{"compound": "GaTa4Te4Se4", "space_group": "F-43m", "method": "DFT-r2SCAN", "remark": "the magnetic order is undecided", "maximum magnetic moment on an individual atom [μ_B]": 0.14, "net magnetization [T]": 0.03, "absolute spin polarisation at the Fermi level [%]": 82}
{"compound": "triclinic Li5Cu6(P2O7)4", "space_group": "No. 2", "method": "r2SCAN+U", "remark": "the magnetic order is undecided", "maximum magnetic moment on an individual atom [μ_B]": 0.74, "net magnetization [T]": 0.12, "absolute spin polarisation at the Fermi level [%]": 100, "magnetic energy difference ΔE = E_other − EFM (lowest-energy other order) [meV per magnetic atom]": 1}
{"compound": "hexagonal Nb2Mn3Al", "space_group": "No. 194", "method": "DFT-r2SCAN", "maximum magnetic moment on an individual atom [μ_B]": 2.83, "net magnetization [T]": 0.00, "absolute spin polarisation at the Fermi level [%]": 0.00, "magnetic energy difference ΔE = E_other − EFM (lowest-energy other order) [meV per magnetic atom]": -185}
{"compound": "wolframite nickel tungstate", "method": "r2SCANh", "maximum magnetic moment on an individual atom [μ_B]": 1.70, "net magnetization [T]": 0.00, "magnetic energy difference ΔE = E_other − EFM (lowest-energy other order) [meV per magnetic atom]": -10, "experiment": "ordered moment 2.25 μB (single crystal, for Ni, single-crystal neutron diffraction)"}
{"compound": "tetragonal Ni34Ti3O40", "space_group": "No. 139", "method": "r2SCAN+U", "maximum magnetic moment on an individual atom [μ_B]": 1.67, "net magnetization [T]": 0.00, "magnetic energy difference ΔE = E_other − EFM (lowest-energy other order) [meV per magnetic atom]": -101}
{"compound": "cubic Yb2MgS4", "space_group": "No. 227", "method": "DFT-r2SCAN", "remark": "the magnetic order is undecided", "maximum magnetic moment on an individual atom [μ_B]": 0.75, "net magnetization [T]": 0.00}
{"compound": "orthorhombic NaV2O4", "space_group": "No. 59", "method": "r2SCAN+U", "remark": "the magnetic order is undecided", "maximum magnetic moment on an individual atom [μ_B]": 1.37, "net magnetization [T]": 0.42, "magnetic energy difference ΔE = E_other − EFM (lowest-energy other order) [meV per magnetic atom]": 0.0}
{"compound": "orthorhombic Sc3CoGa5", "space_group": "No. 38", "method": "DFT-r2SCAN", "maximum magnetic moment on an individual atom [μ_B]": 0.98, "net magnetization [T]": 0.00, "absolute spin polarisation at the Fermi level [%]": 0.00, "magnetic energy difference ΔE = E_other − EFM (lowest-energy other order) [meV per magnetic atom]": -29}
{"compound": "Na2Sr6Ir", "space_group": "Fm-3m", "method": "DFT-r2SCAN", "remark": "the magnetic order is undecided", "maximum magnetic moment on an individual atom [μ_B]": 0.02, "net magnetization [T]": 0.01, "absolute spin polarisation at the Fermi level [%]": 6}
{"compound": "monoclinic Sr5Cr5O14", "space_group": "No. 8", "method": "r2SCAN+U", "maximum magnetic moment on an individual atom [μ_B]": 2.29, "net magnetization [T]": 0.00, "absolute spin polarisation at the Fermi level [%]": 99, "magnetic energy difference ΔE = E_other − EFM (lowest-energy other order) [meV per magnetic atom]": -65}
{"compound": "monoclinic Cr4Ti2O9", "space_group": "No. 9", "method": "r2SCAN+U", "maximum magnetic moment on an individual atom [μ_B]": 2.41, "net magnetization [T]": 0.00, "magnetic energy difference ΔE = E_other − EFM (lowest-energy other order) [meV per magnetic atom]": -30}
{"compound": "monoclinic Sc2Fe2Si2C", "space_group": "No. 12", "method": "DFT-r2SCAN", "remark": "the magnetic order is undecided", "maximum magnetic moment on an individual atom [μ_B]": 0.35, "net magnetization [T]": 0.00, "absolute spin polarisation at the Fermi level [%]": 0.00, "magnetic energy difference ΔE = E_other − EFM (lowest-energy other order) [meV per magnetic atom]": -3}